With GGA-PBE, we obtain for ReC₂ (space group P6₃/mmc) a mean atomic volume of 9.7 Å^3/atom.
Calculations on YRu₂P₂ (space group I4/mmm) with WC yield a mean atomic volume of 15.4 Å^3/atom.
Calculations on HfTa₃C₄ (space group P4/mmm) with GGA-PBEsol yield a mean atomic volume of 11.2 Å^3/atom.
With GGA-PBEsol, we obtain for thallium bismuth telluride (TlBiTe₂) (space group C2/m) a mean atomic volume of 33.8 Å^3/atom.
With GGA-PBE, we obtain for LuNiBC (space group P4/nmm) a mean atomic volume of 11.5 Å^3/atom.
Calculations on Hf₂ZrB₆ (space group R3̄m) with GGA-PBE yield a mean atomic volume of 10.1 Å^3/atom.
Calculations on 2H-SiC (space group P63mc) (started as wurtzite) with PET-OMAD-S (machine-learned potential) yield a mean atomic volume of 10.4 Å^3/atom. Measurements on it find a volume of 10.34 Å³/atom (diffraction).
Calculations on gallium arsenide (GaAs) (at 2 GPa) with PBE+D3 yield a mean atomic volume of 22.5 Å^3/atom. Experimentally, GaAs (F-43m) at ambient pressure has a volume of 22.59 Å³/atom (diffraction).